Relaxed structures from a DFT study of Ir on Ge's site in GeO2 (P42/mnm)

They can include metastable forms and reference structures, such as a clean host or a free molecule. Learned potentials proposed many of the starting structures, and made any amorphous part.

A periodic cell (Ge77IrO156, charge +1, atomic moments summing to 1.9 μB), relaxed in r2SCAN with forces of up to 0.41 eV/Å left:
234
Lattice="0 13.235 2.8701 -13.235 0 2.8701 8.8233 4.4117 11.4803" pbc="T T T"
O -5.263 0.86 1.434
Ge -2.233 2.233 1.44
O -0.861 5.262 1.434
O -0.865 0.866 1.507
O -7.477 1.348 2.867
O -3.064 1.349 2.872
O 1.349 1.35 2.874
O -11.872 1.363 2.871
O -10.173 3.062 2.87
O -5.759 3.064 2.867
O -1.349 3.064 2.872
Ge -8.818 4.417 2.87
Ge -4.417 4.418 2.869
Ge 0 4.413 2.873
O -7.475 5.76 2.87
O -3.064 5.759 2.867
O 1.346 5.76 2.869
O -5.76 7.475 2.87
O -1.348 7.478 2.867
Ge -4.417 8.818 2.87
Ge -0.003 8.821 2.87
O -3.062 10.173 2.87
O -1.363 11.872 2.871
O -9.693 0.858 4.303
Ge -11.002 2.233 4.331
Ge -6.617 2.206 4.303
Ge -2.212 2.212 4.312
Ge 2.207 2.206 4.318
O -12.377 3.543 4.305
O -7.968 3.551 4.304
O -3.555 3.555 4.298
O 0.858 3.552 4.306
O -9.684 5.266 4.305
O -5.271 5.272 4.301
O -0.858 5.271 4.304
Ge -11.028 6.617 4.307
Ge -6.616 6.616 4.304
Ge -2.205 6.617 4.302
Ge 2.207 6.617 4.306
O -7.961 7.961 4.305
O -3.551 7.969 4.304
O 0.861 7.973 4.303
O -9.674 9.674 4.311
O -5.266 9.684 4.306
O -0.858 9.693 4.303
Ge -6.617 11.028 4.307
Ge -2.233 11.003 4.332
O -3.543 12.376 4.305
O 0.865 12.37 4.378
O -5.76 3.064 5.735
O -1.349 3.066 5.741
O 3.066 3.064 5.745
Ge -8.815 4.42 5.742
Ge -4.411 4.412 5.73
Ge 0.001 4.413 5.741
O -7.475 5.762 5.738
O -3.064 5.76 5.735
O 1.347 5.762 5.739
O -10.17 7.477 5.741
O -5.762 7.475 5.738
O -1.347 7.48 5.735
O 3.064 7.479 5.74
Ge -8.811 8.81 5.742
Ge -4.42 8.815 5.742
Ge -0.001 8.822 5.742
O -11.901 10.193 5.74
O -7.477 10.17 5.741
O 1.348 10.172 5.742
O -10.193 11.901 5.74
O -5.76 11.889 5.74
O -1.35 11.886 5.744
Ge -8.82 13.238 5.74
Ge -4.413 13.235 5.744
O -10.163 3.072 5.755
O -3.071 10.163 5.756
Ge 0 13.236 5.816
Ge -6.619 2.205 7.169
Ge -2.206 2.206 7.175
O -7.963 3.556 7.175
O -3.553 3.552 7.162
O 0.861 3.555 7.176
O 5.273 3.555 7.175
O -9.68 5.272 7.175
O -5.27 5.27 7.161
O -0.857 5.272 7.174
O 3.555 5.271 7.175
Ge -6.616 6.615 7.174
Ge -2.204 6.619 7.169
Ge 2.206 6.618 7.175
O -7.961 7.961 7.177
O -3.555 7.963 7.175
O 0.859 7.966 7.175
O -9.675 9.675 7.171
O -5.272 9.68 7.175
O -0.857 9.685 7.176
O 3.554 9.681 7.172
Ge -11.002 11.002 7.181
Ge -6.617 11.028 7.176
Ge -2.206 11.029 7.188
Ge 2.21 11.024 7.181
O -7.973 12.374 7.173
O -3.552 12.377 7.176
O 0.861 12.373 7.208
O -5.271 14.093 7.175
O -0.863 14.098 7.207
O -5.758 3.064 8.602
O -1.345 3.063 8.609
O 3.068 3.064 8.615
Ge -8.822 4.413 8.609
Ge -4.41 4.411 8.582
Ge 0.002 4.412 8.608
Ge 4.41 4.412 8.608
O -7.477 5.761 8.608
O -3.063 5.758 8.601
O 1.35 5.759 8.611
O 5.76 5.76 8.608
O -5.761 7.477 8.608
O -1.348 7.477 8.606
O 3.067 7.476 8.611
Ge -8.818 8.818 8.613
Ge -4.412 8.823 8.609
Ge 0.001 8.824 8.611
Ge 4.406 8.829 8.608
O -7.479 10.171 8.61
O -3.064 10.169 8.615
O 1.349 10.169 8.613
O -10.172 11.887 8.612
O -5.762 11.888 8.609
O -1.348 11.889 8.62
O 3.065 11.886 8.612
Ge -8.822 13.235 8.613
Ge -4.413 13.234 8.612
Ge -0.001 13.236 8.639
Ge 4.411 13.234 8.611
O -7.48 14.583 8.606
O -3.067 14.584 8.612
O 1.347 14.583 8.619
O -3.549 3.55 10.014
O 0.859 3.554 10.046
O -5.272 5.274 10.014
O -0.859 5.27 10.044
O 3.562 5.273 10.047
Ge -6.622 6.623 10.039
Ge -2.206 6.618 10.033
Ge 2.205 6.619 10.044
Ge 6.59 6.645 10.04
O -7.965 7.965 10.048
O -3.555 7.962 10.045
O 0.86 7.967 10.045
O 5.263 7.972 10.049
O -5.27 9.681 10.045
O -0.856 9.684 10.046
O 3.549 9.686 10.043
Ge -6.618 11.028 10.045
Ge 2.204 11.032 10.046
O -7.966 12.376 10.046
O -3.555 12.374 10.047
O 5.268 12.374 10.046
O -9.685 14.092 10.046
O -5.272 14.092 10.045
O 3.551 14.091 10.046
Ge -2.207 11.028 10.052
O 0.858 12.376 10.059
O -0.859 14.095 10.059
Ge 2.207 15.442 10.052
Ge -4.411 4.411 11.408
Ge 0.002 4.412 11.477
Ge 4.409 4.409 11.481
O 5.781 5.745 11.481
O -3.061 5.761 11.476
O 1.348 5.758 11.481
O -5.76 7.476 11.479
O -1.34 7.483 11.465
O 3.065 7.477 11.48
O 7.49 7.454 11.481
Ge -4.411 8.825 11.478
Ge 0.008 8.832 11.479
Ge 4.399 8.836 11.479
O -7.476 10.168 11.481
O -3.064 10.166 11.486
O 1.35 10.172 11.482
O 5.759 10.17 11.48
O -5.759 11.885 11.481
O -1.348 11.887 11.486
O 3.063 11.885 11.482
Ge -4.412 13.234 11.479
Ge 0 13.235 11.491
Ge 4.403 13.227 11.479
O -7.478 14.582 11.476
O -3.063 14.581 11.479
O 1.348 14.583 11.486
O 5.752 14.575 11.466
O -5.279 5.279 12.842
O -0.868 5.27 12.916
Ge -2.179 6.643 12.889
Ge 2.206 6.619 12.914
O -3.553 7.953 12.917
O 0.854 7.963 12.915
O 5.263 7.973 12.909
O -5.273 9.674 12.917
O -0.861 9.678 12.917
O 3.55 9.686 12.916
Ge -6.619 11.03 12.915
Ge -2.206 11.029 12.918
Ge 2.204 11.031 12.917
Ge 6.616 11.03 12.914
O -3.554 12.376 12.916
O 0.86 12.375 12.92
O 5.272 12.38 12.915
O -5.27 14.095 12.915
O -0.856 14.091 12.923
O 3.557 14.096 12.917
O 7.965 14.104 12.916
Ge -6.618 15.441 12.903
Ge -2.199 15.435 12.909
Ge 2.206 15.441 12.918
Ge 6.591 15.415 12.889
O 5.281 16.788 12.917
Ir -4.412 4.412 14.344
Ge -4.412 13.234 14.348
O -3.062 14.582 14.348
O -5.761 16.297 14.346
O -1.347 16.297 14.349
Ge -4.409 8.826 14.351
O -3.064 10.169 14.353
O -5.758 11.887 14.351
O -1.348 11.888 14.354
Ge 0.006 13.229 14.351
O 1.347 14.582 14.353
O 3.065 16.299 14.353
O -3.544 16.779 15.712
O -3.551 12.384 15.787
Ge -2.178 15.413 15.78
O 0.851 16.786 15.786

A periodic cell (Ge77IrO156, atomic moments summing to 0.9 μB), relaxed in r2SCAN with forces of up to 0.40 eV/Å left:
234
Lattice="0 13.235 2.8701 -13.235 0 2.8701 8.8233 4.4117 11.4803" pbc="T T T"
O -5.268 0.859 1.435
Ge -2.212 2.212 1.445
O -0.859 5.268 1.435
O -0.879 0.88 1.536
O -7.478 1.348 2.869
O -11.858 1.377 2.871
O -3.08 1.359 2.883
O 1.356 1.356 2.882
O -10.164 3.071 2.87
O -5.759 3.064 2.869
O -1.36 3.08 2.883
Ge -8.821 4.414 2.87
Ge -4.412 4.413 2.869
Ge -0.003 4.413 2.874
O -7.476 5.759 2.87
O -3.063 5.76 2.869
O 1.346 5.76 2.87
O -5.759 7.476 2.87
O -1.348 7.478 2.869
Ge -4.414 8.821 2.87
Ge 0.001 8.826 2.87
O -3.071 10.164 2.87
O -1.377 11.858 2.871
O -9.682 0.859 4.308
Ge -11.012 2.223 4.323
Ge -6.619 2.205 4.304
Ge -2.21 2.209 4.313
Ge 2.207 2.206 4.313
O -12.376 3.553 4.309
O -7.964 3.555 4.305
O -3.557 3.557 4.305
O 0.859 3.556 4.308
O -9.68 5.272 4.306
O -5.272 5.272 4.301
O -0.856 5.276 4.308
Ge -11.03 6.617 4.306
Ge -6.619 6.618 4.304
Ge -2.205 6.619 4.304
Ge 2.205 6.619 4.305
O -7.965 7.965 4.305
O -3.555 7.964 4.305
O 0.859 7.968 4.304
O -9.681 9.68 4.307
O -5.272 9.681 4.306
O -0.859 9.683 4.308
Ge -6.618 11.03 4.306
Ge -2.224 11.013 4.323
O -3.554 12.376 4.309
O 0.879 12.355 4.406
O -5.761 3.064 5.738
O -1.349 3.068 5.744
O 3.066 3.065 5.742
Ge -8.819 4.417 5.741
Ge -4.413 4.414 5.733
Ge 0.001 4.414 5.741
O -7.476 5.762 5.738
O -3.064 5.761 5.737
O 1.347 5.762 5.74
O -10.172 7.478 5.74
O -5.763 7.477 5.738
O -1.348 7.479 5.739
O 3.063 7.478 5.74
Ge -8.823 8.822 5.74
Ge -4.418 8.819 5.741
Ge 0.003 8.823 5.743
O -11.897 10.185 5.739
O -7.478 10.172 5.74
O -10.185 11.897 5.739
O -5.76 11.888 5.74
Ge -8.826 13.234 5.739
Ge -4.413 13.238 5.744
O -10.163 3.073 5.75
O -3.072 10.163 5.75
O 1.36 10.155 5.752
O -1.356 11.88 5.752
Ge 0 13.235 5.793
Ge -6.619 2.205 7.172
Ge -2.206 2.206 7.175
O -7.963 3.556 7.174
O -3.554 3.553 7.164
O 0.861 3.555 7.175
O 5.268 3.554 7.172
O -9.681 5.274 7.175
O -5.273 5.273 7.163
O -0.857 5.273 7.174
O 3.55 5.269 7.172
Ge -6.62 6.62 7.173
Ge -2.205 6.62 7.172
Ge 2.206 6.618 7.175
O -7.966 7.966 7.174
O -3.556 7.964 7.174
O 0.857 7.961 7.178
O -9.681 9.682 7.173
O -5.273 9.682 7.175
O -0.857 9.68 7.179
O 3.555 9.68 7.179
Ge -11.024 11.023 7.183
Ge -6.619 11.03 7.176
Ge -2.206 11.028 7.183
Ge 2.209 11.025 7.183
O -7.968 12.376 7.174
O -3.557 12.376 7.179
O 0.861 12.373 7.208
O -5.276 14.091 7.178
O -0.861 14.096 7.208
O -5.76 3.063 8.602
O -1.344 3.063 8.606
O 3.067 3.064 8.611
Ge -8.823 4.414 8.608
Ge -4.412 4.413 8.588
Ge 0.002 4.412 8.608
Ge 4.412 4.415 8.607
O -7.48 5.763 8.605
O -3.063 5.76 8.601
O 1.35 5.759 8.61
O 5.743 5.772 8.597
O -5.762 7.48 8.604
O -1.347 7.477 8.608
O 3.066 7.475 8.611
Ge -8.824 8.824 8.611
Ge -4.413 8.824 8.608
Ge 0.001 8.823 8.612
Ge 4.413 8.823 8.61
O -7.478 10.172 8.61
O -3.065 10.169 8.612
O 1.351 10.166 8.616
O -10.156 11.876 8.623
O -5.762 11.888 8.61
O -1.349 11.887 8.619
O 3.068 11.884 8.616
Ge -8.823 13.232 8.614
Ge -4.414 13.234 8.612
Ge 0 13.234 8.632
Ge 4.412 13.233 8.612
O -7.479 14.583 8.61
O -3.068 14.584 8.615
O 1.348 14.583 8.619
O -3.551 3.551 10.014
O 0.864 3.556 10.042
O -5.273 5.274 10.013
O -0.855 5.271 10.042
O 3.557 5.271 10.046
Ge -6.621 6.622 10.038
Ge -2.205 6.618 10.037
Ge 2.207 6.617 10.045
Ge 6.611 6.624 10.037
O -7.967 7.967 10.041
O -3.554 7.967 10.042
O 0.861 7.965 10.046
O 5.269 7.966 10.047
O -5.269 9.686 10.042
O -0.856 9.683 10.046
O 3.555 9.681 10.046
Ge -6.618 11.029 10.045
Ge -2.207 11.027 10.049
Ge 2.208 11.027 10.047
O -7.961 12.377 10.049
O -3.555 12.374 10.046
O 5.269 12.373 10.046
O -9.68 14.092 10.049
O -5.272 14.092 10.045
O 3.552 14.09 10.046
Ge 2.207 15.441 10.048
O 0.861 12.374 10.057
O -0.858 14.093 10.056
Ge -4.412 4.412 11.429
Ge 0.001 4.409 11.476
Ge 4.414 4.412 11.481
O -3.056 5.767 11.468
O 1.348 5.758 11.48
O 5.774 5.75 11.481
O -5.772 7.492 11.468
O -1.339 7.484 11.471
O 3.066 7.475 11.48
O 7.485 7.462 11.481
Ge -4.414 8.824 11.477
Ge 0.006 8.828 11.48
Ge 4.411 8.825 11.48
O -7.475 10.169 11.481
O -3.064 10.168 11.481
O 1.351 10.17 11.482
O 5.76 10.169 11.481
O -5.759 11.885 11.481
O -1.348 11.886 11.483
O 3.065 11.885 11.482
Ge -4.413 13.233 11.479
Ge 0.001 13.233 11.487
Ge 4.408 13.229 11.479
O -7.478 14.582 11.478
O -3.063 14.579 11.476
O 1.349 14.582 11.483
O 5.751 14.574 11.471
O -5.293 5.293 12.813
O -0.858 5.271 12.911
Ge -2.189 6.633 12.898
Ge 2.206 6.617 12.915
O -3.553 7.964 12.913
O 0.86 7.966 12.915
O 5.269 7.966 12.914
O -5.271 9.679 12.917
O -0.857 9.683 12.915
O 3.554 9.682 12.915
Ge -6.617 11.028 12.915
Ge -2.207 11.028 12.916
Ge 2.207 11.028 12.917
Ge 6.618 11.03 12.915
O -3.555 12.371 12.913
O 0.86 12.374 12.919
O 5.269 12.375 12.915
O -5.271 14.09 12.912
O -0.855 14.09 12.915
O 3.552 14.092 12.915
O 7.964 14.094 12.911
Ge -6.619 15.44 12.907
Ge -2.202 15.438 12.908
Ge 2.207 15.441 12.916
Ge 6.601 15.424 12.898
O 5.271 16.788 12.913
Ir -4.411 4.411 14.344
Ge -4.409 13.234 14.347
O -3.052 14.566 14.337
O -5.768 16.291 14.338
O -1.331 16.287 14.337
Ge -4.412 8.82 14.351
O -3.064 10.169 14.351
O -5.758 11.887 14.35
O -1.348 11.887 14.351
Ge 0.001 13.234 14.351
O 1.348 14.583 14.351
O 3.066 16.299 14.351
O -3.531 16.765 15.683
O -3.552 12.379 15.786
Ge -2.2 15.434 15.775
O 0.856 16.787 15.786

A periodic cell (Ge31IrO64, charge +2, net moment 1 μB), relaxed in HSE06 with forces of up to 0.68 eV/Å left:
96
Lattice="0 8.8233 -5.7402 8.8233 0 -5.7402 -8.8233 0 -5.7402" pbc="T T T"
O 0.855 7.973 -15.738
O -1.351 7.476 -14.35
O 0.857 3.538 -12.914
O -0.848 5.264 -12.918
Ge -2.203 6.624 -12.904
Ge 2.214 6.615 -12.913
O -3.563 7.978 -12.918
O 0.861 7.968 -12.898
O 5.291 7.972 -12.914
O -1.342 3.045 -11.483
Ge 0.007 4.42 -11.483
O -3.06 5.766 -11.483
O 1.361 5.757 -11.483
O -5.781 7.484 -11.483
O -1.35 7.477 -11.483
O 3.071 7.468 -11.483
Ge 4.41 8.822 -11.483
O 0.856 3.537 -10.052
O -3.565 3.57 -10.051
O 5.262 3.567 -10.052
O -5.256 5.262 -10.051
O 3.564 5.265 -10.052
Ge -2.203 6.624 -10.062
Ge 2.213 6.615 -10.053
O 0.86 7.968 -10.066
O 5.292 7.972 -10.052
O -0.852 0.858 -10.003
Ge 2.245 2.247 -10.002
Ge -2.251 2.256 -10.046
O -0.848 5.264 -10.049
Ge -6.571 6.577 -10.046
Ge 6.583 6.585 -10.002
O -3.563 7.978 -10.049
O -3.059 1.36 -8.613
O 1.354 1.357 -8.61
O 5.762 1.361 -8.614
O -5.753 3.074 -8.636
O -1.355 3.065 -8.613
O 3.07 3.074 -8.59
O 7.467 3.067 -8.614
Ge -4.411 4.416 -8.609
Ge 0.001 4.416 -8.613
Ge 4.413 4.416 -8.618
O -7.465 5.766 -8.613
O -3.068 5.758 -8.636
O 1.359 5.766 -8.614
O 5.755 5.758 -8.59
O -5.761 7.471 -8.613
O -1.352 7.475 -8.617
O 3.063 7.471 -8.614
Ge 0.002 0.004 -8.535
O -5.289 0.86 -7.174
O -0.858 0.864 -7.159
O 3.565 0.854 -7.178
Ge -6.581 2.246 -7.224
Ge -2.211 2.217 -7.173
Ge 2.205 2.208 -7.164
Ge 6.573 2.256 -7.182
O -3.562 3.567 -7.174
O 0.85 3.568 -7.177
O 5.258 3.571 -7.175
O -5.259 5.265 -7.174
O -0.854 5.295 -7.174
O 3.568 5.261 -7.176
Ge -2.241 6.586 -7.224
Ge 2.254 6.575 -7.181
O 0.859 7.97 -7.229
Ge -4.407 0.01 -5.743
Ge 0.001 0.004 -5.743
O -7.5 1.326 -5.742
O 5.784 1.347 -5.743
O -3.069 1.364 -5.743
O 1.352 1.355 -5.743
O -5.783 3.043 -5.743
O -1.359 3.075 -5.743
O 3.062 3.066 -5.743
Ge -4.41 4.416 -5.743
Ge -0.004 4.413 -5.743
Ge 4.413 4.416 -5.743
O -3.038 5.788 -5.743
O 1.345 5.786 -5.743
O -1.321 7.506 -5.742
O -5.289 0.86 -4.312
O -0.858 0.864 -4.327
O 3.566 0.854 -4.309
Ge -2.211 2.217 -4.313
Ge 2.205 2.208 -4.322
O 0.851 3.568 -4.309
O -0.854 5.294 -4.312
Ge -4.41 0.004 -2.873
Ge 0.001 0.005 -2.948
Ge 4.413 0.004 -2.873
O 1.354 1.357 -2.877
Ge 0.002 4.416 -2.873
O -0.856 0.862 -1.488
Ir 0.005 0 -0.012

A periodic cell (Ge31IrO64, charge +1, net moment 2 μB), relaxed in HSE06 with forces of up to 0.46 eV/Å left:
96
Lattice="0 8.8233 -5.7402 8.8233 0 -5.7402 -8.8233 0 -5.7402" pbc="T T T"
O 0.856 7.968 -15.726
O -1.356 7.47 -14.346
O 0.855 3.547 -12.916
O -0.854 5.261 -12.915
Ge -2.206 6.619 -12.909
Ge 2.212 6.612 -12.913
O -3.564 7.971 -12.915
O 0.858 7.965 -12.897
O 5.277 7.968 -12.916
O -1.342 3.042 -11.482
Ge 0.003 4.412 -11.482
O -3.062 5.762 -11.482
O 1.357 5.756 -11.482
O -5.784 7.483 -11.482
O -1.353 7.472 -11.482
O 3.067 7.467 -11.482
Ge 4.411 8.821 -11.482
Ge -2.206 6.619 -10.055
Ge 2.212 6.612 -10.051
O 0.858 7.966 -10.065
O -0.857 0.858 -9.986
Ge -2.232 2.233 -10.042
Ge 2.229 2.23 -10.02
O 0.855 3.547 -10.047
O -3.562 3.562 -10.049
O 5.261 3.562 -10.048
O -5.263 5.263 -10.049
O -0.854 5.261 -10.049
O 3.561 5.263 -10.049
Ge -6.592 6.593 -10.042
Ge 6.594 6.595 -10.02
O -3.564 7.971 -10.048
O 5.277 7.969 -10.047
O -3.063 1.357 -8.609
O 1.354 1.356 -8.606
O 5.76 1.357 -8.615
O -5.757 3.068 -8.625
O -1.357 3.064 -8.609
O 3.066 3.068 -8.598
O 7.466 3.064 -8.615
Ge -4.412 4.413 -8.609
Ge -0.001 4.413 -8.612
Ge 4.411 4.413 -8.614
O -7.468 5.762 -8.609
O -3.068 5.757 -8.625
O 1.356 5.761 -8.615
O 5.756 5.757 -8.598
O -5.762 7.468 -8.609
O -1.356 7.47 -8.618
O 3.063 7.468 -8.615
Ge -0.001 0.001 -8.546
O -5.278 0.857 -7.176
O -0.86 0.86 -7.157
O 3.563 0.855 -7.175
Ge -6.595 2.23 -7.203
Ge -2.213 2.214 -7.172
Ge 2.205 2.207 -7.168
Ge 6.59 2.233 -7.181
O -3.562 3.562 -7.175
O 0.852 3.564 -7.175
O 5.261 3.563 -7.174
O -5.263 5.263 -7.175
O -0.856 5.278 -7.176
O 3.561 5.263 -7.174
Ge -2.229 6.596 -7.203
Ge 2.232 6.592 -7.181
O 0.859 7.965 -7.239
Ge -4.412 0.004 -5.742
Ge -0.001 0.001 -5.741
O 5.782 1.342 -5.742
O -7.468 1.357 -5.741
O -3.068 1.359 -5.741
O 1.352 1.353 -5.741
O -5.77 3.055 -5.742
O -1.358 3.069 -5.742
O 3.061 3.063 -5.742
Ge -4.412 4.413 -5.742
Ge -0.004 4.413 -5.742
Ge 4.411 4.413 -5.741
O -3.054 5.771 -5.742
O 1.341 5.784 -5.742
O -1.356 7.469 -5.741
O -5.278 0.857 -4.307
O -0.859 0.86 -4.325
O 3.563 0.854 -4.308
Ge -2.213 2.214 -4.311
Ge 2.205 2.207 -4.315
O 0.853 3.565 -4.308
O -0.856 5.278 -4.307
Ge -4.412 0.001 -2.871
Ge -0.001 0.001 -2.935
Ge 4.411 0.001 -2.871
O 1.355 1.356 -2.878
Ge 0 4.413 -2.871
O -0.86 0.861 -1.499
Ir -0.001 0.001 -0.008

A periodic cell (Ge31IrO64, net moment 1 μB), relaxed in HSE06 with forces of up to 0.38 eV/Å left:
96
Lattice="0 8.8233 -5.7402 8.8233 0 -5.7402 -8.8233 0 -5.7402" pbc="T T T"
O 0.873 7.95 -15.692
O -1.361 7.464 -14.34
O 0.852 3.551 -12.917
O -0.856 5.261 -12.914
Ge -2.208 6.617 -12.912
Ge 2.211 6.613 -12.912
O -3.564 7.969 -12.914
O 0.857 7.966 -12.897
O 5.272 7.972 -12.917
O -1.345 3.046 -11.482
Ge -0.001 4.408 -11.482
O -3.063 5.762 -11.482
O 1.356 5.756 -11.482
O -5.779 7.481 -11.482
O -1.355 7.47 -11.482
O 3.067 7.468 -11.482
Ge -2.208 6.617 -10.051
Ge 2.211 6.613 -10.051
O 0.857 7.967 -10.066
O -0.874 0.874 -9.953
Ge -2.211 2.211 -10.038
Ge 2.219 2.22 -10.031
O -3.558 3.558 -10.049
O 0.851 3.551 -10.046
O 5.262 3.562 -10.049
O -5.267 5.267 -10.049
O -0.856 5.261 -10.05
O 3.56 5.264 -10.049
Ge -6.614 6.615 -10.038
Ge 6.603 6.605 -10.031
O -3.564 7.969 -10.049
O 5.272 7.972 -10.046
Ge 0 0.001 -8.569
O -3.075 1.363 -8.601
O 1.36 1.361 -8.6
O 5.747 1.364 -8.623
O -5.757 3.068 -8.619
O -1.363 3.076 -8.601
O 3.066 3.068 -8.604
O 7.46 3.077 -8.623
Ge -4.412 4.413 -8.612
Ge -0.001 4.413 -8.612
Ge 4.411 4.413 -8.612
O -7.461 5.749 -8.601
O 1.363 5.749 -8.623
O -3.067 5.757 -8.619
O 5.756 5.757 -8.604
O -5.749 7.462 -8.601
O -1.361 7.464 -8.624
O 3.075 7.462 -8.623
O 0.874 7.949 -7.271
O -5.274 0.853 -7.177
O -0.858 0.859 -7.157
O 3.562 0.856 -7.174
Ge -6.605 2.22 -7.192
Ge -2.212 2.212 -7.172
Ge 2.206 2.208 -7.172
Ge 6.612 2.211 -7.186
O -3.561 3.562 -7.175
O 0.854 3.564 -7.174
O 5.265 3.559 -7.174
O -5.263 5.264 -7.175
O -0.853 5.274 -7.177
O 3.557 5.267 -7.174
Ge -2.219 6.606 -7.192
Ge 2.21 6.614 -7.185
Ge -4.417 0 -5.742
Ge -0.001 0.001 -5.741
Ge 4.416 0.002 -5.742
O 5.778 1.345 -5.742
O -7.452 1.373 -5.741
O -3.069 1.357 -5.742
O 1.354 1.356 -5.742
O -5.763 3.063 -5.742
O -1.357 3.069 -5.742
O 3.061 3.063 -5.742
Ge -4.412 4.413 -5.742
Ge 0 4.418 -5.742
Ge 4.411 4.413 -5.741
O -3.062 5.763 -5.742
O 1.343 5.779 -5.742
O -1.373 7.452 -5.74
O -5.273 0.853 -4.306
O -0.858 0.859 -4.326
O 3.563 0.856 -4.309
Ge -2.212 2.212 -4.311
Ge 2.207 2.208 -4.311
O 0.855 3.564 -4.309
O -0.853 5.274 -4.306
Ge -4.412 0.001 -2.871
Ge -0.001 0.002 -2.913
Ge 4.411 0.001 -2.871
O 1.36 1.362 -2.884
Ge 0 4.413 -2.871
O -0.876 0.877 -1.532
Ir 0 0.001 -0.007

A periodic cell (Ge31IrO64, charge -1), relaxed in HSE06 with forces of up to 0.11 eV/Å left:
96
Lattice="0 8.8233 -5.7402 8.8233 0 -5.7402 -8.8233 0 -5.7402" pbc="T T T"
O 0.884 7.94 -15.665
O -1.366 7.459 -14.339
O 0.851 3.561 -12.921
O -0.858 5.263 -12.913
Ge -2.208 6.617 -12.917
Ge 2.21 6.613 -12.913
O -3.563 7.966 -12.912
O 0.856 7.967 -12.895
O 5.263 7.973 -12.921
O -1.347 3.049 -11.482
Ge -0.004 4.402 -11.482
O -3.062 5.762 -11.482
O 1.355 5.756 -11.482
O -5.776 7.478 -11.482
O -1.357 7.468 -11.482
O 3.067 7.469 -11.482
Ge -4.423 8.821 -11.482
O -0.858 5.263 -10.051
Ge 2.211 6.613 -10.051
O -3.563 7.966 -10.051
O 0.856 7.967 -10.068
Ge -2.192 2.193 -10.035
Ge 2.215 2.216 -10.045
O -3.556 3.556 -10.05
O 0.85 3.561 -10.043
O 5.263 3.56 -10.045
O -5.269 5.27 -10.05
O 3.559 5.265 -10.046
Ge -6.632 6.633 -10.035
Ge -2.208 6.617 -10.047
Ge 6.607 6.609 -10.045
O 5.263 7.973 -10.043
O -0.884 0.886 -9.924
Ge 0 0.001 -8.585
O -3.084 1.368 -8.595
O 1.365 1.366 -8.599
O 5.739 1.368 -8.628
O -5.757 3.068 -8.614
O -1.368 3.085 -8.595
O 3.067 3.068 -8.609
O 7.456 3.085 -8.628
Ge -4.412 4.413 -8.614
Ge -0.001 4.413 -8.612
Ge 4.411 4.413 -8.609
O -7.457 5.741 -8.595
O 1.367 5.74 -8.628
O -3.068 5.757 -8.614
O 5.756 5.757 -8.609
O -5.74 7.458 -8.595
O -1.366 7.459 -8.625
O 3.083 7.458 -8.628
O 0.884 7.939 -7.3
O -5.264 0.853 -7.181
O -0.858 0.858 -7.155
O 3.561 0.859 -7.173
Ge -6.609 2.216 -7.178
Ge -2.212 2.212 -7.173
Ge 2.207 2.209 -7.176
Ge 6.631 2.193 -7.188
O -3.56 3.56 -7.178
O 0.857 3.563 -7.172
O 5.268 3.556 -7.173
O -5.265 5.265 -7.178
O -0.852 5.265 -7.181
O 3.555 5.269 -7.174
Ge -2.216 6.609 -7.178
Ge 2.191 6.632 -7.188
Ge -0.001 0.001 -5.742
Ge 4.422 0.004 -5.742
O 5.775 1.347 -5.741
O -7.412 1.413 -5.741
O -3.069 1.356 -5.742
O 1.356 1.357 -5.742
O -5.742 3.083 -5.742
O -1.356 3.069 -5.742
O 3.061 3.063 -5.742
Ge -4.412 4.413 -5.742
Ge 0.003 4.423 -5.742
Ge 4.411 4.413 -5.742
O -3.082 5.742 -5.742
O 1.346 5.776 -5.742
O -1.413 7.413 -5.741
O -5.264 0.853 -4.303
O -0.858 0.858 -4.328
O 3.561 0.859 -4.311
Ge -2.212 2.212 -4.311
Ge 2.207 2.209 -4.307
O 0.857 3.563 -4.311
O -0.852 5.265 -4.303
Ge -4.412 0.001 -2.872
Ge 0 0.001 -2.898
Ge 4.411 0.001 -2.872
O 1.365 1.366 -2.884
Ge -0.001 4.413 -2.872
O -0.885 0.886 -1.559
Ir 0 0.001 -0.003
